Calculated properties

Task: estimate the MS2 result for tetragonal Fe2Ge3 [#116].
Answer: average volume per atom 13.3 Å^3/atom

Q: What does HSE06 with spin-orbit coupling give for rock-salt calcium selenide [#225] (cell and ions relaxed in r2SCAN+rVV10)?
A: The calculated smallest direct gap is 3.89 eV.
In experiments on CaSe (Fm-3m), the smallest direct gap is 4.9 eV (at an unstated temperature).